formula & space group & system & functional & remark & result & measured \\
\hline
zincblende SiGe & - & - & HSEsol & - & calculated direct band gap 2.072 eV & - \\
Pb2ZrHfO6 & #107 & - & SevenNet-l3i5 (machine-learned potential) & without LO-TO splitting & highest-frequency Γ mode without LO–TO splitting 780 cm^-1 & - \\
TaPtS4 & #10 & - & r²SCAN+D3(BJ) & - & mean atomic volume 19.9 Å3/atom & - \\
TiSiO4 & #9 & - & r²SCAN & doubtful & reciprocal of the direction-averaged inverse hole effective mass 1.649 m₀ & - \\
hcp Re & - & (0001) biaxial strain, ε = +1.5% & EAM (force field) & without LO-TO splitting & highest-frequency Γ mode without LO–TO splitting 249 cm^-1 & - \\
CaMnO2 & C2/m & -2.4% biaxial strain in the (001) plane & GGA-PBE & doubtful & reciprocal of the direction-averaged inverse hole effective mass 1.318 m₀; strain energy 12.11 meV atom⁻¹ & - \\
AsAl2BN4 & #8 & - & PBE0@PBE & - & calculated direct band gap 3.472 eV & - \\
TiHf2NbSi4 & #47 & - & GGA-PBEsol & - & mass density 7.951 g/cm3; mean distance to the closest neighbouring atom 2.619 angstrom; lattice parameter a 3.712 angstrom; lattice parameter b 4.550 angstrom; lattice constant c 7.544 angstrom; mean bond length between the Nb site and its 12 nearest neighbours 2.812 angstrom & - \\
HgPb2TeO6 & #225 & - & r²SCAN & doubtful & reciprocal of the direction-averaged inverse hole effective mass 0.536 m₀ & - \\
PbSiP2 & R3m & at 8 GPa & PBE+rVV10L & - & mean atomic volume 21.7 Å3/atom & - \\
Pb5STe4 & #139 & - & GGA-PBE & - & lattice parameter a 4.583 angstrom; lattice constant c 32.27 angstrom; mass density 7.734 g/cm3; mean distance to the closest neighbouring atom 3.154 angstrom; minimum distance from S to its nearest neighbors 2.981 angstrom; longest S–neighbour distance in the first coordination sphere 3.241 angstrom & - \\
EuIn2As2 & #194 & +2% [1-100] uniaxial strain, lateral dimensions fixed & GGA-PBEsol & - & net magnetization 1.40 μ_B/atom & unstrained EuIn2As2 (hexagonal, P63/mmc): saturation moment per atom = 1.4 μB (single crystal, in a saturating field, 5 K, SQUID magnetisation) \\
La2PdCoSi4 & #38 & at a pressure of 16 GPa & r²SCAN & - & electronic density of states near the Fermi level (within about 0.2 eV) 0.301 states/eV per atom & - \\
IrCo3GeSi3 & #146 & at a pressure of 10 GPa & r²SCAN & - & mean atomic volume 11.2 Å3/atom & - \\
BC2P & #17 & -3.6% [100] uniaxial strain, lateral dimensions fixed & SevenNet-0 (machine-learned potential) & doubtful: it relaxed to a cell whose proportions differ from the given one's by over 8% & strain energy 12.55 meV atom⁻¹; uniaxial stress (tension positive) -13.76 GPa & - \\
TaGe & #119 & - & WC & - & electronic density of states near the Fermi level (within about 0.2 eV) 0.563 states/eV per atom; avg. Fermi velocity v_F 5.896 10⁵ m/s & - \\
Ga2AlN3 & #186 & - & GGA-PBEsol & - & mass density 5.213 g/cm3; mean distance to the closest neighbouring atom 1.919 angstrom; lattice parameter a 3.158 angstrom; lattice constant c 15.38 angstrom & - \\
cubic perovskite KZnF3 & - & -0.75% [001] uniaxial strain & PET-OMat-S (machine-learned potential) & - & strain energy 0.249 meV atom⁻¹; uniaxial stress (tension positive) -0.738 GPa & - \\
ZnSnBr6 & - & 2D form & GGA-PBE & - & calculated band-gap energy 1.99 eV & - \\
AlB6N7 & Fmm2 & at 1 GPa & GFN1-xTB (tight binding) & - & m_e* 0.82 m₀ & - \\
CrSbCl & #156 & - & rev-vdW-DF2 & not the ground state & mass density 5.004 g/cm3; mean distance to the closest neighbouring atom 2.571 angstrom; lattice parameter a 3.427 angstrom; lattice constant c 6.826 angstrom; mean bond length between the Sb site and its 3 nearest neighbours 2.815 angstrom & - \\
MgSnS2 & #99 & - & rev-vdW-DF2 & doubtful & mean atomic volume 24.5 Å3/atom & - \\
GaAlP2 & #156 & - & GLLB-SC & - & reciprocal of the direction-averaged inverse hole effective mass 0.344 m₀ & - \\
spinel MnCr2S4 & Fd-3m & - & PW91 & not the ground state & maximum site-projected spin moment 4.340 Bohr magnetons & ordered moment = 4.7 μB (powder, for Mn, 4.2 K, neutron diffraction) \\